Computed values

We ran non-SCC DFTB (tight binding) on w-BN in P6$_{3}$mc, #186 (ε$_{biax}$ = +0.5% in the (11-20) plane) and found that its cell volume per atom is 6.4 Å^3/atom. As measured, unstrained BN (F-43m) has a volume of 5.91 Å³/atom (diffraction).
When L12 Pt3Sn in Pm-3m (+2% biaxial strain in the (001) plane) is calculated with WC, the theoretical E$_{gap}$ is 0.00 eV.